Simulation summary

compound, space group, case, functional, result, experimental value
CsCl-type CsI, Pm-3m, on the r2SCAN+rVV10 structure, r²SCAN+rVV10 with independent particles and r²SCAN+rVV10's gap, electronic permittivity 3.50, electronic permittivity 3.03 (CsCl type)
PtS, P42/mmc, -, r²SCAN-L, lattice constant a 3.519 Å; lattice constant c 6.150 Å, "a = 3.465, c = 6.104 Å (cooperite)"
LiV3O8, "P21/m, no. 11", -, PBE0, calculated least direct gap 4.16 eV, -
BaZnOS, "Cmcm, no. 63", -, vdW-DF2, formation energy -2.02 eV per atom, -
KSb5S8, "Pc, no. 7", cell and ions relaxed in r2SCAN+rVV10, CAM-B3LYP, calculated least direct gap 4.77 eV, optical gap 1.82 eV (crystalline)
Ba3NiTa2O9, P-3m1, -, r²SCAN0, spin moment of Ni 1.78 μB, -
tetragonal FeTe, -, -, revPBE+D3, lattice constant a 3.589 Å; lattice constant c 6.153 Å, "a = 3.81, c = 6.276 Å (powder X-ray diffraction)"
rhombohedral Sb2Te3, R-3m, -, PBEsol, bulk modulus 37 GPa, "bulk modulus 36.1 GPa (alpha, rhombohedral, powder, equation of state from earlier experiments)"
L12 UAl3, -, -, r²SCAN+D4, volume 19.5 Å³ per atom, volume 19.23 Å³/atom (diffraction)
D03 Fe3Al, -, -, vdW-DF3-opt2, magnetic moment 1.46 μB per atom, saturation moment per atom 1.3 μB
c-BN, -, -, LAK, bulk modulus 380 GPa, "bulk modulus 395 GPa (zinc blende, single crystal, 295 K, x-ray diffraction in diamond anvil cell)"
wurtz-stannite Li2CdGeS4, -, -, rev-vdW-DF2, lattice constant a 7.781 Å; lattice constant b 6.823 Å; lattice constant c 6.409 Å, "a = 7.737, b = 6.85, c = 6.369 Å (single crystal, 295 K, single-crystal X-ray diffraction, on the paper's own axes)"